When ordered Mg0.8Zn0.2O [R-3m, rhombohedral] is calculated with SevenNet-l3i5+D3(BJ) (machine-learned potential), the C44 is 84.36 GPa, the Poisson's ratio (Voigt–Reuss–Hill average) is 0.244, the vL (polycrystal) is 8.103 km/s, the transverse elastic wave velocity in the polycrystal is 4.716 km/s and the θD from the mean sound velocity is 737.1 K.
We ran rSCAN on a two-dimensional crystal of FeGaO2Cl2 (remark: doubtful) and found that its E_vac − E_CBM is 5.92 eV.
We ran GGA-PBE on InAlO3 [Imma, orthorhombic] (under biaxial strain of -2% in the (010) plane) and found that its unit-cell parameter a is 5.202 angstrom, its cell parameter along the b axis is 7.734 angstrom, its c lattice constant is 5.007 angstrom, its ρ_calc is 6.257 g cm⁻³, its average nearest-neighbour interatomic distance is 1.940 angstrom and its distance from oxygen to the closest atom in its first coordination shell is 1.875 angstrom.
When C15 TaV2 [Fd-3m, cubic] (+1.5% uniaxial deformation along [001]) is calculated with PET-MAD-S 1.6 (machine-learned potential), the volume is 15.0 Å3/atom. Experimentally, unstrained TaV2 (Fd-3m) has a volume of 15.29 Å³/atom (diffraction).
We ran GFN1-xTB (tight binding) on NiSi2 [I4/mmm] (remark: doubtful: it relaxed to a cell whose proportions differ from the given one's by over 8%) and found that its ΔE vs. fluorite phase is 161.3 meV/atom.
When Hf3SnO8 [Amm2, orthorhombic] (cell parameters taken from Hf3TiO8) is calculated with GGA-PBEsol, the electron band mass is 0.53 m_0.
We ran GGA-PBE on LuNiFeO4 [R3m] (+3.6% biaxial strain in the (0001) plane) (remark: doubtful) and found that its density of electronic states g(E) within roughly 0.2 eV on either side of the Fermi level is 0.733 states/eV per atom, its spin polarization around the Fermi energy is -66.09 % and its strain-induced change in total energy is 16.55 meV/atom.
We ran GGA-PBEsol on CoAl3 [Pm-3m, cubic] (-3% uniaxial deformation along [111]) (remark: without LO-TO splitting) and found that its ω_max(Γ) is 433 cm⁻¹.
We ran MACE-MPA-0 (machine-learned potential) on Ba2ZrSnO6 [Fm-3m, cubic] (at 6 GPa) and found that its volume is 14.4 Å3/atom.
We ran GGA-PBE on MgAl [R-3m] (-3% uniaxial strain along [1-100]) and found that its density of electronic states g(E) within roughly 0.2 eV on either side of the Fermi level is 0.401 states/eV per atom, its Fermi-surface average of vF is 12.24 10⁵ m/s, its strain-induced change in total energy is 4.401 meV/atom and its uniaxial tensile stress (negative in compression) is -2.388 GPa.
We ran HSE03 on Pb4SnS4Te [R3m] (+4.5% uniaxial strain along [010]) (remark: doubtful: the gap is so narrow that the bands may be crossed or inverted) and found that its theoretical smallest direct gap is 0.431 eV.
When KPb2PCl2 [P-6m2, hexagonal] (at 2 GPa) is calculated with r²SCAN0, the theoretical smallest direct gap is 1.877 eV.
When Ba2CeCrS6 [P4/mmm, tetragonal] is calculated with GGA-PBEsol (remark: doubtful), the density of electronic states g(E) within roughly 0.2 eV on either side of the Fermi level is 0.691 states/eV per atom.
When ordered Ga0.5In0.5As0.5Sb0.5 [R3m, rhombohedral] is calculated with PET-OMAD-S (machine-learned potential), the formation enthalpy is -0.09 eV per atom.
We ran HSE06@PBE on ordered ZnS0.5Se0.5 [Ima2, orthorhombic] and found that its theoretical energy gap is 2.46 eV.
When CSi7 [R3m, rhombohedral] is calculated with PET-OMat-S (machine-learned potential), the volume is 17.8 Å3/atom.
We ran MACE-MPA-0 (machine-learned potential) on In2GaP3 [Imm2, orthorhombic] (+6.75% shear, axes [010] and [001]) (remark: without LO-TO splitting) and found that its ω_max(Γ) is 338 cm⁻¹.
We ran MS2 on YF3 [Fm-3m, cubic] and found that its theoretical smallest direct gap is 6.656 eV.
We ran SCAN on IrNi2Cu [I4/mmm, tetragonal] (remark: doubtful: it includes the strain energy of another functional's geometry) and found that its E − E(Pmmm ordering) is -14.31 meV/atom.
When OsFeNi6 [C2/m, monoclinic] (under biaxial strain of +1.5% in the (001) plane) is calculated with GGA-PBE, the magnetic moment per atom is 0.59 Bohr magnetons per atom.
When ordered In0.5Sc0.25Al0.25N [Cm, monoclinic] (+2% uniaxial deformation along [100]) is calculated with AM05, the theoretical smallest direct gap is 1.404 eV.
When BaAl2ZrO6 [P4/mmm, tetragonal] is calculated with GGA-PBE, the formation enthalpy is -2.80 eV per atom.
When Co2AgCu [P-6m2, hexagonal] is calculated with PET-OMat-S (machine-learned potential) (remark: without LO-TO splitting), the ω_max(Γ) is 249 cm⁻¹.
We ran LDA on Sn2VSe3Te3 [P3m1, trigonal] and found that its magnetic moment per atom is 0.00 Bohr magnetons per atom.
When ZrTe2 [P-3m1, trigonal] (under biaxial strain of +1% in the (0001) plane) is calculated with PBE+D3(BJ), the (0001) out-of-plane strain is -0.475 %.
We ran GGA-PBEsol on TiO2 [Fd-3m, cubic] (biaxially strained by +2.4% in the (001) plane, cell otherwise fixed) and found that its lowest optical-branch frequency at the BZ center (negative for an imaginary mode) is 123.2 cm⁻¹, its average electronic part of the relative permittivity is 3.273, its mean long-wavelength refractive index is 1.809 and its Δn (ne − no) is -0.022. Experimentally, unstrained TiO2 (anatase, I41/amd) has a refractive index of 2.6 (at 589 nm, single value). Experimentally, unstrained TiO2 (rutile, P42/mnm) has an electronic permittivity of 7.37 (weighted mean over directions) and a size of the birefringence of 0.287 (at 589 nm).
When MoAs2 [C2/m, monoclinic] is calculated with PET-MAD-S 1.6 (machine-learned potential), the volume is 17.2 Å3/atom. In the lab, MoAs2 (C2) shows a volume of 16.77 Å³/atom (diffraction).
We ran r²SCAN on Sr2RuFeO6 [Fm-3m, cubic] and found that its unit-cell parameter a is 7.860 angstrom, its ρ_calc is 5.857 g cm⁻³ and its average nearest-neighbour interatomic distance is 2.117 angstrom.
When TiMo3N4 [P-3m1, trigonal] (biaxially strained by +2% in the (0001) plane, cell otherwise fixed) is calculated with SevenNet-l3i5 (machine-learned potential), the strain-induced change in total energy is 15.52 meV/atom and the mean in-plane stress σ∥ (positive = tensile) is 12.30 GPa.
When Pt5InAl [P4/mmm] is calculated with GGA-PBEsol, the formation enthalpy is -0.45 eV per atom.
We ran PBE+U on NiSeO3F [P21/c, monoclinic] and found that its formation enthalpy is -1.34 eV per atom.
When YPt4B [P6/mmm, hexagonal] (cell parameters taken from YNi4B) is calculated with GGA-PBEsol, the density of electronic states g(E) within roughly 0.4 eV on either side of the Fermi level is 0.285 states/eV per atom.